Calculated properties

rock-salt GeS in Fm-3m | rev-vdW-DF2 | cell volume per atom: 19.8 Å3/atom; vs lab value: GeS (Pnma): volume 20.48 Å³/atom (diffraction)
Cu2GaO4Sc in Imm2, orthorhombic | HSE | computed band-gap energy: 2.83 eV